{"compound": "Y3CuAg2Mg3", "space_group": "P-62m", "method": "PET-MAD-S 1.6 (machine-learned potential)", "ΔHf [eV per atom]": -0.3}
{"compound": "triclinic AlGaCdSe2TeS", "space_group": "#1", "method": "DFT-r2SCAN", "remark": "doubtful: it includes the strain energy of another functional's geometry", "ΔHf [eV per atom]": -0.8}
{"compound": "rhombohedral InRuF6", "space_group": "#166", "method": "SevenNet-0 (machine-learned potential)", "remark": "not the ground state", "ΔHf [eV per atom]": -1.8}
{"compound": "trigonal TiZr2Se6", "space_group": "#162", "method": "r2SCAN+rVV10", "ΔHf [eV per atom]": -1.5}
{"compound": "Ti3ZrO8", "space_group": "P-42m", "method": "DFT-HSE06", "remark": "doubtful: it includes the strain energy of another functional's geometry", "ΔHf [eV per atom]": -3.2}
{"compound": "orthorhombic PdK2S2", "space_group": "#55", "method": "PET-OMAD-S (machine-learned potential)", "ΔHf [eV per atom]": -0.9}
{"compound": "Sr4SbAsBr2", "space_group": "P21/m", "method": "DFT-PBEsol", "ΔHf [eV per atom]": -1.6}
{"compound": "SrMg2Au2In2", "space_group": "R-3m", "method": "optB88-vdW", "remark": "doubtful: it includes the strain energy of another functional's geometry", "ΔHf [eV per atom]": -0.5}
{"compound": "trigonal NaKCsSb", "space_group": "#164", "method": "DFT-PBEsol", "ΔHf [eV per atom]": -0.4}
{"compound": "orthorhombic NbHf3CN2", "space_group": "#44", "method": "PET-OMAD-S (machine-learned potential)", "ΔHf [eV per atom]": -1.3}
{"compound": "monoclinic naphthalene", "space_group": "#14", "method": "HSE06+D3(BJ)", "remark": "doubtful: it includes the strain energy of another functional's geometry", "ΔHf [eV per atom]": 0.0, "experimental value": "formation enthalpy 78.53 kJ/mol, or 0.04522 eV/atom (298.15 K, combustion calorimetry)"}
{"compound": "orthorhombic SnGa2Pd3Sr3", "space_group": "#44", "method": "DFT-HSE06", "remark": "doubtful: it includes the strain energy of another functional's geometry", "ΔHf [eV per atom]": -0.7}